{"formula": "Mg-Sn-Bi compound MgSnBi2", "sg": "#122", "xc": "DFT-PBEsol", "theoretical energy band gap [eV]": 0.00}
{"formula": "lanthanum indium mercury sulfide LaInHgS3", "sg": "#63", "xc": "DFT-PBEsol", "θ_D from elastic constants [K]": 167.2}
{"formula": "AlAs4B2Ga", "sg": "#1", "xc": "DFT (r2SCAN)", "theoretical energy band gap [eV]": 0.72}
{"formula": "strontium tungsten oxide SrW2O6", "sg": "#12", "xc": "DFT (r2SCAN)", "heat of formation [eV/atom]": -2.57}
{"formula": "strontium tin telluride Sr3SnTe4", "sg": "#25", "xc": "mBJ", "harmonic average of the effective mass of holes over crystal directions [m_e]": 0.373}
{"formula": "Al3CoCu2LiScZr", "sg": "#6", "xc": "PET-OMat-S (machine-learned potential)", "Voigt–Reuss–Hill shear modulus [GPa]": 34.90, "modulus of elasticity (Hill average) [GPa]": 93.08, "ν_H": 0.334, "polycrystalline longitudinal elastic wave velocity v_l [km/s]": 5.425, "polycrystalline transverse sound velocity [km/s]": 2.711, "θ_D from elastic constants [K]": 359.8}
{"formula": "C8HfSi3W4", "sg": "#156", "case": "(0001) plane strained biaxially by +1.5%", "xc": "SevenNet-0 (machine-learned potential)", "remark": "doubtful: it relaxed to a cell whose proportions differ from the given one's by over 8%", "E_strained − E_unstrained [meV atom⁻¹]": -9.668, "mean biaxial stress (tension positive) [GPa]": -15.03}
{"formula": "nickel titanate (NiTiO3)", "sg": "#62", "xc": "PET-OMat-S (machine-learned potential)", "volume per atom [Å³ per atom]": 10.1, "experiment": "NiTiO3 (R-3): volume = 10.08 Å³/atom (diffraction)"}
{"formula": "Sc-Hg-In compound ScHgIn2", "sg": "#123", "xc": "optPBE-vdW", "volume per atom [Å³ per atom]": 23.0}
{"formula": "Al2In3PSb4", "sg": "#5", "case": "(001) plane strained biaxially by -1.5%", "xc": "SCAN", "theoretical energy band gap [eV]": 0.75}
{"formula": "HfPd8", "sg": "I4/mmm", "xc": "PBEsol+DMFT", "highest long-lived on-site d-electron moment in the paramagnetic (PM) phase [μB]": 0.043, "largest instantaneous d-shell moment m_inst [μB]": 0.703, "quasiparticle mass enhancement 1/Z": 1.081}
{"formula": "Ag-Cu-Au-Sn compound AgCuAu2Sn2", "sg": "#71", "case": "-1% [100] uniaxial strain", "xc": "AM05", "remark": "doubtful: it relaxed to a cell whose proportions differ from the given one's by over 8%", "average DOS within approximately ±0.2 eV of the Fermi level [states/eV per atom]": 0.327, "E_strained − E_unstrained [meV atom⁻¹]": 0.021, "σ_uniaxial (tensile > 0) [GPa]": -0.194}
{"formula": "ordered ZnS0.25Se0.75", "sg": "#25", "xc": "DFT (LDA)", "remark": "doubtful: it includes the strain energy of another functional's geometry", "heat of formation [eV/atom]": -0.74}
{"formula": "W-Ni compound WNi7", "sg": "#225", "case": "+1.6% [111] uniaxial strain", "xc": "DFT (LDA)", "average DOS within approximately ±0.2 eV of the Fermi level [states/eV per atom]": 1.147}
{"formula": "Cr-In compound Cr3In", "sg": "#223", "xc": "AM05", "average DOS within approximately ±0.2 eV of the Fermi level [states/eV per atom]": 0.858}
{"formula": "palladium selenide Pd2Se3", "sg": "#166", "xc": "HSEsol", "average DOS within approximately ±0.2 eV of the Fermi level [states/eV per atom]": 0.435}
{"formula": "Zr4PdPt3Ge4", "sg": "Pm", "xc": "DFT (LDA)", "remark": "doubtful: it includes the strain energy of another functional's geometry", "heat of formation [eV/atom]": -1.04}
{"formula": "GeMnO2", "sg": "#36", "xc": "hybrid DFT (HSE06)", "theoretical energy band gap [eV]": 2.50}
{"formula": "Fe3PtNi12", "sg": "P4/mmm", "xc": "DFT (r2SCAN)", "magnetization M [Bohr magnetons per atom]": 1.14}
{"formula": "ordered Mo1.5W1.5Si", "sg": "#155", "xc": "DFT (r2SCAN)", "average DOS within approximately ±0.2 eV of the Fermi level [states/eV per atom]": 0.432}
{"formula": "AlFe2Ga2Ir2Zr", "sg": "#115", "xc": "DFT-PBEsol", "volume per atom [Å³ per atom]": 13.6}
{"formula": "S3SeSnV", "sg": "#46", "case": "+2% (001) biaxial strain, out-of-plane dimension fixed", "xc": "DFT (r2SCAN)", "magnetization M [Bohr magnetons per atom]": 0.19}
{"formula": "lead tin mercury telluride Pb3SnHgTe5", "sg": "#160", "xc": "DFT (LDA)", "volume per atom [Å³ per atom]": 30.8}
{"formula": "Zr-Ta-Cu compound Zr2TaCu3", "sg": "#123", "xc": "DFT-PBEsol", "average DOS within approximately ±0.2 eV of the Fermi level [states/eV per atom]": 0.999, "Voigt–Reuss–Hill shear modulus [GPa]": 31.69, "modulus of elasticity (Hill average) [GPa]": 88.79, "elastic stiffness coefficient c11 [GPa]": 167.9, "elastic stiffness coefficient c12 [GPa]": 144.6, "elastic stiffness coefficient c13 [GPa]": 135.0}
{"formula": "InGa6N7", "sg": "R3m", "xc": "DFT-PBEsol", "harmonic average of the effective mass of holes over crystal directions [m_e]": 0.505}
{"formula": "magnesium tin selenide Mg2SnSe4", "sg": "#227", "xc": "SCAN0", "theoretical smallest valence-to-conduction band gap at the same k-point [eV]": 1.271}
{"formula": "C12H10Br2ZnN2O4", "sg": "P-1", "xc": "MACE-MPA-0+D3(BJ) (machine-learned potential)", "compression modulus [GPa]": 23}
{"formula": "C4H9PO4Se", "sg": "#7", "case": "at 4 GPa", "xc": "evGW@r²SCAN", "theoretical smallest valence-to-conduction band gap at the same k-point [eV]": 7.410}
{"formula": "CGeSn8", "sg": "#8", "xc": "hybrid DFT (HSE06)", "theoretical energy band gap [eV]": 0.00}
{"formula": "Y-Pd-Zn compound Y2PdZn", "sg": "#123", "xc": "PBEsol+DMFT", "highest long-lived on-site d-electron moment in the paramagnetic (PM) phase [μB]": 0.000, "largest instantaneous d-shell moment m_inst [μB]": 0.744, "quasiparticle mass enhancement 1/Z": 1.003}
{"formula": "cesium sodium manganese hydride Cs2NaMnH6", "sg": "#164", "case": "+3% (0001) biaxial strain, out-of-plane dimension fixed", "xc": "hybrid DFT (HSE06)", "remark": "doubtful: the k-points may have missed a band edge, or a crossing of bands", "theoretical energy band gap [eV]": 2.53}
{"formula": "CuFe2Si", "sg": "Fm-3m", "xc": "BEEF-vdW", "volume per atom [Å³ per atom]": 11.2}